ScRhGe (space group P-62m), -0.8% uniaxial strain along [11-20] by HISS → calculated band gap 0.0 eV
WCo₄Ga₃ (space group P4/mmm, tetragonal) by DFT-HSE06 → calculated band gap 0.0 eV
Sr₂HgGe (space group P4/mmm, tetragonal), P4/mmm configuration, 33% heteroatomic pairs by DFT (LDA) → calculated band gap 0.0 eV
ordered CaMgSi₀.₅Ge₀.₅ (space group Pmc2₁, orthorhombic) by DFT-HSE06 → calculated band gap 0.3 eV
Mg₃P₂ (space group C2/m, monoclinic) by DFT-HSE06 → calculated band gap 2.0 eV; vs experiment: Mg3P2 (Ia-3): band gap 1.6 eV (approximate value)
CsTaSb₂O₈ (space group C2/m, monoclinic) by DFT-HSE06 → calculated band gap 4.4 eV
CrTe₂ (space group Pnnm, orthorhombic), ε_biax = -1% in the (001) plane by DFT-r2SCAN (remark: not the ground state) → calculated band gap 0.0 eV
IrWO₄ (space group I4₁md, tetragonal), +1.6% [100] uniaxial strain by M11-L → calculated band gap 0.0 eV
SiSb₄Se₇ (space group P-3m1, trigonal) by evGW@r2SCAN (remark: doubtful) → calculated band gap 0.3 eV
TaW₅Re (space group Fmm2, orthorhombic) by DFT-HSE06 → calculated band gap 0.0 eV
wurtzite SiC, initial structure: wurtzite by DFT-HSE06 → calculated band gap 3.2 eV; vs experiment: band gap 3.2 eV (2H)
C4H8N10O8 (space group P-1), +3% biaxial strain in the (001) plane, other dimensions held by DD-r2SCANH → calculated band gap 5.5 eV
Hf₂VRu (space group P4/mmm, tetragonal), constrained to the Hf₂TaRu lattice by WC → calculated band gap 0.0 eV
LuInS₃ (space group Cmc2₁, orthorhombic), constrained to the ScInS₃ lattice by rev-vdW-DF2 → calculated band gap 1.7 eV
Cs₂Cu₂ZrTe₄ (space group P1, triclinic) by revPBE0 → calculated band gap 1.6 eV
alpha-quartz SiO2 (space group P3221) by RS-DDH → calculated band gap 10.1 eV; vs experiment: band gap 9.0 eV (quartz, approximate)
Rh7Sn3 (space group C2/m), +1.5% uniaxial strain along [010] by DFT-r2SCAN → calculated band gap 0.0 eV
CS₂ (space group P4₂/mnm, tetragonal) by optPBE-vdW → calculated band gap 2.9 eV
tetragonal LaVO4 (space group I41/amd), +1% uniaxial strain along [100] by TPSS → calculated band gap 3.2 eV; vs experiment: unstrained LaVO4 (monoclinic monazite, P21/c): band gap 3.5 eV (powder)
Hf₆NO (space group R-3, rhombohedral) by DFT-PBEsol → calculated band gap 0.0 eV
Cd8SSe7 (space group P3m1) by DFT-r2SCAN → calculated band gap 1.1 eV
LiFeO₃ (space group R-3, rhombohedral) by HSE12 → calculated band gap 2.8 eV
ordered In₀.₆Al₀.₄P₀.₆Sb₀.₄ (space group Imm2, orthorhombic), constrained to the In₃Al₂As₃Sb₂ lattice by DFT-PBEsol (remark: doubtful: the gap is so narrow that the bands may be crossed or inverted) → calculated band gap 0.1 eV
NiPtBi₃ (space group P2₁/m, monoclinic), at p = 6 GPa by DFT-HSE06 → calculated band gap 0.0 eV